DFT results

CsRbRe2N4F4 (C2)
functional: PBEsol
mean atomic volume: 17.8 Å³ per atom

Y2Sc2AlGaN6 (C2)
functional: PBEsol
mean atomic volume: 11.6 Å³ per atom

SnGeTe3 (No. 14)
functional: rVV10
mean atomic volume: 34.7 Å³ per atom

VGe2Sb (No. 160)
functional: LDA
mean atomic volume: 19.1 Å³ per atom

ordered Ti0.5Zr0.5N (No. 123)
functional: r2SCAN
mean atomic volume: 10.9 Å³ per atom

ScAlO3 (No. 161)
functional: SevenNet-0+D3(BJ) (machine-learned potential)
mean atomic volume: 9.8 Å³ per atom
expt.: ScAlO3 (Pnma): volume 9.30 Å³/atom (293 K, diffraction)

MgZrNi2In (Cmmm)
functional: PET-OMat-S (machine-learned potential)
mean atomic volume: 17.0 Å³ per atom

Ga3Al3As2PSb3 (No. 157)
functional: PBE
mean atomic volume: 26.1 Å³ per atom

ZnO (P42/mnm)
functional: LDA
mean atomic volume: 11.9 Å³ per atom
expt.: ZnO (P63mc): volume 11.90 Å³/atom (298 K, diffraction)

Al2PSb (P3m1)
functional: PBEsol
mean atomic volume: 24.5 Å³ per atom

MgZnSnO4 (Imma)
functional: r2SCAN+D3(BJ)-ATM
mean atomic volume: 11.3 Å³ per atom

ceria (CeO2)
functional: PBE
mean atomic volume: 13.7 Å³ per atom
expt.: volume 13.19 Å³/atom (295 K, diffraction)

Be2GaTi3 (No. 164)
functional: MACE-MPA-0 (machine-learned potential)
mean atomic volume: 13.6 Å³ per atom

W2MoS3Se3 (No. 8)
functional: SevenNet-0+D3(BJ) (machine-learned potential)
mean atomic volume: 18.7 Å³ per atom

AlFeCoNi (No. 139)
functional: PBEsol
mean atomic volume: 11.2 Å³ per atom

SnPbGe2Se4 (P4/mmm)
functional: r2SCAN
mean atomic volume: 25.6 Å³ per atom